First-principles data

Crystal	Space group	Functional	Remark	Result	expt.
ordered YIn$_{0.5}$Al$_{1.5}$	No. 194	r2SCAN meta-GGA	-	theoretical bandgap 0.00 eV	-
monazite-type BiPO$_4$	No. 14	r2SCAN meta-GGA	without LO-TO splitting	highest optical phonon frequency at Γ 1068 cm⁻¹	highest zone-centre phonon 1076 cm⁻¹ (FTIR of powder)
PaO(IO$_4$)	No. 4	r2SCAN meta-GGA	-	magnetic moment 0.00 μB per atom	-
Cd$_2$B$_5$O$_9$I·H$_2$O	No. 1	HSE06 hybrid DFT	-	theoretical bandgap 4.58 eV	-
LiCaCd	Cmcm	r2SCAN meta-GGA	-	width of the hyperbolic energy window 0.00 eV; C* (CIE L*C*h) 5; lightness index L* 90; colour coordinate a* -2; yellowness (b*) 4; lowest of the three principal plasma energies 3.43 eV	-
RbSrAs	No. 187	r2SCAN+rVV10	-	cell volume per atom 41.8 A^3/atom	-
Nb9O21(PO4)	I-4	r2SCAN with independent particles and HSE06's gap	-	ion-clamped dielectric constant within the independent-particle approximation (IPA) 4.64; Abbe number V$_d$ 21.4; spread of the absorption onset energy E$_{onset}$ between polarisations 0.09 eV; absorption coefficient at 589 nm 0.00 per μm	-
LaTh	Fd-3m	PBEsol, quasi-harmonic to first order	-	PBEsol coefficient of linear thermal expansion (CLTE) at 300 K, averaged over the three axes 10.7 ppm/K; DFT-PBEsol average linear TEC in the range 300–1000 K 11.2 ppm/K; thermodynamic Gruneisen parameter γ$_{th}$ from PBEsol at T = 300 K 0.97; α$_V$ B$_T$ (300 K, PBEsol) 1.32 MPa/K	-